Calculated properties

CdZrN2 (I4_1/amd) | PBEsol | G_VRH: 84.29 GPa | isotropic Young's modulus in the Voigt–Reuss–Hill (VRH) scheme: 219.1 GPa | elastic modulus C12: 168.3 GPa | elastic modulus C13: 134.8 GPa | elastic modulus C33: 189.6 GPa
Cd4ZnSe5 (I-4), -1.2% biaxial strain in the (001) plane | PBEsol | orientationally averaged effective hole mass (harmonic average): 0.150 m_0 | energy difference ΔE with respect to the unstrained lattice: 1.376 meV per atom | average in-plane normal stress (+ tensile, − compressive): -0.608 GPa
CoNi4 (I4/m), +1.5% shear, axes [110] and [001] | PET-OMat-S (machine-learned potential) | energy difference ΔE with respect to the unstrained lattice: 1.028 meV per atom | shear stress component: 2.046 GPa
ScWN3 (Pmc2_1) | PET-MAD-S 1.6 (machine-learned potential) | V/N: 11.8 Å³/atom
NbTiMoS6 (P3m1) | HSE06+D3(BJ) | V/N: 17.4 Å³/atom
B4AlP3As2 (Imm2) | HSE06 | calculated band-gap energy: 1.32 eV
KCd2Mg2As3 (R-3m) | vdW-DF-cx | V/N: 25.4 Å³/atom
ordered Ta0.8Nb0.2Se2 (Cm) | HSE03 | N(E) within ~0.4 eV of EF: 0.496 states/eV per atom
PbCdSnS3 (Imm2) | PBEsol | formation energy from the elements: -0.50 eV per atom
VPd5 (Cmmm), -0.8% biaxial strain in the (100) plane | SOGGA | N(E) within ~0.2 eV of EF: 1.017 states/eV per atom | electron spin polarization in an energy window around EF: 18.75 % | highest spin magnetic moment among all atomic sites: 0.392 μ_B | energy difference ΔE with respect to the unstrained lattice: 1.400 meV per atom | average in-plane normal stress (+ tensile, − compressive): -2.018 GPa
SrCuSBr (P4/nmm) | PET-MAD-S 1.6+D3(BJ) (machine-learned potential) | lowest zone-center optical phonon frequency (negative if imaginary): 37.44 cm^-1
WIr3Ni4 (I4/mmm) | PBEsol+DMFT | long-time d-shell moment in the paramagnet (maximum over sites): 0.062 μ_B | largest instantaneous d-shell magnetic moment: 1.054 μ_B | quasiparticle mass enhancement: 1.165
C4S6 (P2_1/c), at 3 GPa | OFR2 | calculated minimum direct band gap: 1.315 eV
Pt2Pd3Si4 (P3m1), at 5 GPa | HSE06 | calculated band-gap energy: 0.00 eV
boron phosphide (P6_3/mmc), +1.5% isotropic strain within the (0001) plane | HSE06 | calculated minimum direct band gap: 1.395 eV | orientationally averaged effective hole mass (harmonic average): 0.393 m_0; vs experimental value: BP (F-43m): smallest direct gap 4.25 eV (film, photo- and electroreflectance)
CsK2TlCl4 (P2/m) | WC (remark: doubtful: it includes the strain energy of another functional's geometry) | formation energy from the elements: -1.90 eV per atom